r2SCAN+D3(BJ) predicts that LaAl2C2 (No. 164) has an average DOS within approximately ±0.2 eV of the Fermi level of 0.234 states/eV per atom.
AM05 gives CdSbS2Br (No. 12) a V/N of 25 A^3/atom. As measured, it has a volume of 24.56 Å³/atom (293 K, diffraction).
DFT (PBEsol) gives Ni2GaAl (No. 225) a V/N of 12 A^3/atom.
DFT (PBEsol) predicts that MgZn2F6 (No. 162) (under 16 GPa) (remark: doubtful: two programs disagree under PBEsol) has an optical birefringence (extraordinary minus ordinary) of -0.046.
MVS predicts that Hf2SnTiO8 (Cmm2) (remark: doubtful) has an electron effective mass of 1.42 m0.
r2SCAN+rVV10 gives W2MoGeC4 (No. 156) ((11-20) biaxial strain, ε = -0.5%) an average DOS within approximately ±0.2 eV of the Fermi level of 0.480 states/eV per atom, an E_strain of 0.684 meV atom⁻¹ and an average of the two in-plane principal stresses (tension taken as positive) of -1.788 GPa.
DFT (PBEsol) gives TiSi (P4/mmm) a softest optical mode frequency at q = 0 (negative if unstable) of 229.7 cm-1.
rev-vdW-DF2 gives BaAg2As2 (No. 123) a V/N of 24 A^3/atom. Experimentally, BaAg2As2 (I4/mmm) has a volume of 23.02 Å³/atom (295 K, diffraction).
DFT (r2SCAN) gives GeSi5 (No. 119) (under 1 GPa) a calculated Eg (direct) of 0.771 eV.
DFT (r2SCAN) predicts that In3Al2N5 (No. 119) has a θD from elastic constants of 504.9 K.
SOGGA predicts that ZrV2CN2 (No. 44) has a heat of formation of -1.1 eV/atom.
DFT (PBEsol) predicts that MoPtNi2 (No. 119) has a V/N of 13 A^3/atom.
TM gives ScHfRh2 (No. 225) an average DOS within approximately ±0.4 eV of the Fermi level of 0.711 states/eV per atom.
r2SCAN+D3(BJ) gives strontium peroxide (SrO2) (No. 63) ((001) biaxial strain, ε = +2%) a static relative permittivity of 7.
r2SCAN+D4 gives InGaAlN3 (No. 186) an ε∞ (isotropic average) of 5.685 and a polarization-averaged long-wavelength refractive index of 2.384.
r2SCAN+rVV10 predicts that Sn5Ge3Si2 (No. 160) (remark: doubtful: it includes the strain energy of another functional's geometry) has a heat of formation of 0.2 eV/atom.
M06-2X gives AgScTe2 (No. 115) a calculated Eg (direct) of 5.091 eV.
rMGGAC predicts that α′-Ag3In (Pm-3m) has a calculated band gap of 0.0 eV.
DFT (PBEsol) predicts that Hf2GaC (No. 166) (uniaxial strain ε = +0.75% along [11-20]) has a V/N of 16 A^3/atom.
SCAN+rVV10 gives Ag2SnGeTe4 (No. 42) (remark: doubtful: it includes the strain energy of another functional's geometry) a heat of formation of 0.0 eV/atom.
DFT (r2SCAN) predicts that Ba2MgCa (No. 44) has a V/N of 43 A^3/atom.
AM05 gives Ga2Al2P3Sb (No. 156) (remark: doubtful: it includes the strain energy of another functional's geometry) a heat of formation of -0.3 eV/atom.
rVV10 predicts that MoNbS2Se2 (No. 187) (at the lattice parameters of MoVS2Se2) (remark: without LO-TO splitting) has an ω_max(Γ) of 398 cm-1.
DFT (PBEsol) predicts that Sr2MgB2O6 (No. 12) has a calculated Eg (direct) of 4.687 eV. Experiment gives it an optical gap of 7.21 eV (single crystal, UV cut-off edge in transmission).